ordered Sn$_{0.2}$Si$_{0.8}$C (P3m1, #156), -2% uniaxial strain parallel to [1$\bar{1}$00] by DFT-PBE => hole effective mass (harmonic mean over directions) 0.593 mₑ, strain energy per atom 5.765 meV/atom, uniaxial stress σ (positive in tension) -7.763 GPa
TiVO4, sheet, -1.5% uniaxial strain in its plane, at right angles to a shortest lattice vector by CHGNet 0.3.0 (machine-learned potential) => strain energy per atom 0.521 meV/atom, uniaxial membrane stress (negative in compression) -0.651 N/m
L10 NiCu by DFT-PBE => heat of formation 0.05 eV per atom
ZrNbO4 (P-4m2) by DFT-PBEsol => mean atomic volume 10.7 Å³/atom
aluminium arsenate (I$\bar{4}$, #82), +1.6% (001) biaxial strain by DFT-PBE => mean atomic volume 16.9 Å³/atom; vs measured: unstrained AlAsO4 (P3121): volume = 13.63 Å³/atom (293 K, diffraction)
TiPtSi (F$\bar{4}$3m, #216) by DFT-PBEsol => lowest q = 0 optical phonon frequency ν$_{opt}$ (minus sign if imaginary) 258.5 cm⁻¹
EuSnNSb (P3m1, #156) by DFT-r2SCAN (remark: doubtful) => DOS within ~0.2 eV of E$_F$ 0.467 states/eV per atom, spin polarisation near the Fermi level 19.52 %
CsGaS$_2$-mC16, +2.4% (001) biaxial strain by RPBE => strain energy per atom 2.183 meV/atom, half-trace of the in-plane stress tensor (compression negative) 0.345 GPa
2H-lead diiodide (P$\bar{3}$m1, #164), -1.5% (0001) biaxial strain by PBE0 => calculated lowest direct band-gap energy E$_{dir}$ 3.520 eV; vs measured: unstrained PbI2 (hexagonal, P-3m1): band gap = 2.32 eV (298 K)
TiTa$_6$ (R$\bar{3}$, #148), +1.5% (0001) biaxial strain by DFT-PBEsol (remark: doubtful) => strain energy per atom 5.347 meV/atom
rock-salt AgCl (Fm-3m) by DFT (LDA) => average ε$_∞$ 5.387, direction-averaged n(0) 2.321, signed birefringence (n$_ε$ − n$_ω$) 0.000; vs measured: electronic permittivity = 4 (square of refractive index), refractive index = 1.98 (face centered cubic, at 10000 nm)
ordered Na$_{0.5}$Li$_{0.5}$TaO$_3$ (Pmm2, #25) by DFT-PBEsol => calculated E$_g$ 2.20 eV
Cd$_2$TiGeO$_6$ (R3, #146), +1% (0001) biaxial strain by DFT-PBE => strain energy per atom 2.304 meV/atom, half-trace of the in-plane stress tensor (compression negative) 3.211 GPa
AuNiPdSb (P3m1, #156) by DFT (LDA) (remark: doubtful: it includes the strain energy of another functional's geometry) => heat of formation 0.09 eV per atom
NbSiC$_2$ (P3m1, #156) by PET-MAD-S 1.6 (machine-learned potential) => lowest q = 0 optical phonon frequency ν$_{opt}$ (minus sign if imaginary) 101.4 cm⁻¹
GaAlO$_3$ (R$\bar{3}$c, #167), P = 2.5 GPa by HSEsol => calculated E$_g$ 4.80 eV; vs measured: GaAlO3 (alloy, R-3c): band gap = 6.45 eV (film, XPS energy-loss onset)
ordered Mg$_{0.5}$Zn$_{0.5}$S$_{0.5}$Se$_{0.5}$ (P3m1, #156), +1% (0001) biaxial strain by DFT-PBE => cell parameter a 4.073 Å, c 6.595 Å, D$_{calc}$ 3.517 g cm⁻³, mean NN distance 2.463 Å, shortest bond length from S to its first coordination sphere 2.451 Å, maximum distance from S to its first-shell neighbors 2.470 Å
Bi$_2$MnAlO$_6$ (P4/mmm, #123), P = 8 GPa by PET-OMat-S (machine-learned potential) => mean atomic volume 11.0 Å³/atom
ordered YSc$_{0.5}$In$_{0.5}$N$_2$ (R3m, #160) by MACE-MPA-0+D3(BJ) (machine-learned potential) => arithmetic mean of the Voigt and Reuss shear moduli 110.1 GPa, polycrystalline Young's modulus (Hill) 272.6 GPa, c$_{11}$ 340.0 GPa, c$_{12}$ 105.4 GPa, c$_{13}$ 91.21 GPa, c$_{33}$ 307.0 GPa
HoOs$_2$Sn$_2$ (I4/mmm, #139) by DFT-PBEsol => heat of formation 0.11 eV per atom
cobalt dichloride, free-standing 2D crystal, uniaxial ε = -1.5% along the shortest lattice translation by PW91 (remark: without LO-TO splitting) => maximum zone-center phonon frequency (no LO-TO splitting) 256 cm⁻¹
ordered Ge$_{0.5}$Si$_{0.5}$O$_2$ (P321, #150), P = 9 GPa by HSE06@PBE => calculated lowest direct band-gap energy E$_{dir}$ 6.360 eV
ordered In$_{0.75}$Al$_{0.25}$Sb$_{0.5}$As$_{0.5}$ (C2, #5), (100) plane strained biaxially by +1.6%, remaining dimensions unchanged by DFT-PBEsol => calculated E$_g$ 0.00 eV
TaWC (P3m1, #156) by DFT-PBE => heat of formation -0.38 eV per atom
Sb2Se3 (Pnma) by r²SCAN+D3(BJ) (remark: doubtful: it includes the strain energy of another functional's geometry) => heat of formation -0.28 eV per atom; vs measured: formation enthalpy = -127.9 kJ/mol (powder, 298.15 K, direct-synthesis block calorimetry)
ordered InGa$_{0.5}$Al$_{0.5}$S$_3$ (P$\bar{6}$m2, #187) by SevenNet-l3i5 (machine-learned potential) (remark: without LO-TO splitting) => maximum zone-center phonon frequency (no LO-TO splitting) 420 cm⁻¹
ZnSn$_5$O$_6$, free-standing 2D crystal by HSE06@PBE (remark: doubtful) => conduction band minimum below the vacuum level 2.28 eV
VWS2Se2, sheet, +4% uniaxial strain in its plane, at right angles to a shortest lattice vector, other dimensions held by PET-MAD-S 1.6 (machine-learned potential) => strain energy per atom 15.35 meV/atom, uniaxial membrane stress (negative in compression) 3.901 N/m
HfSSe, free-standing 2D crystal, uniaxial ε = +0.8% along the shortest lattice translation by DFT-r2SCAN => hole effective mass (harmonic mean over directions) 0.217 mₑ
Cr$_4$ZrMo$_3$N$_8$ (Cm, #8) by PET-OMat-S (machine-learned potential) (remark: without LO-TO splitting) => maximum zone-center phonon frequency (no LO-TO splitting) 659 cm⁻¹
PtPdSi2 (Pmc21), +2% uniaxial strain along [001] by DFT-r2SCAN => DOS within ~0.2 eV of E$_F$ 0.237 states/eV per atom, strain energy per atom 3.932 meV/atom, uniaxial stress σ (positive in tension) 3.789 GPa
PbSi5C6 (P3m1) by DFT-PBEsol => cell parameter a 3.175 Å, c 15.76 Å, D$_{calc}$ 5.067 g cm⁻³, mean NN distance 1.902 Å, shortest bond length from C to its first coordination sphere 1.828 Å, maximum distance from C to its first-shell neighbors 1.934 Å